Calculated properties

Compound  Space group  Case  measured  Theory  Remark  Highest-frequency Γ mode without LO–TO splitting [cm⁻¹]
ilmenite-type ZnTiO3  R-3  +2.4% biaxial strain parallel to (0001), zero out-of-plane strain  -  PBEsol  without LO-TO splitting  648
3R-TaS2  -  -3% strain along [0001], no Poisson relaxation  unstrained TaS2 (2H, P63/mmc): highest zone-centre phonon 400 cm⁻¹ (Raman spectroscopy)  r2SCAN+D3(BJ)  without LO-TO splitting  413
tetragonal GaIn2As2Sb  I-4m2  -  -  LDA  without LO-TO splitting  239
trigonal GeBi4Te7  P-3m1  -  -  optB88-vdW  without LO-TO splitting  140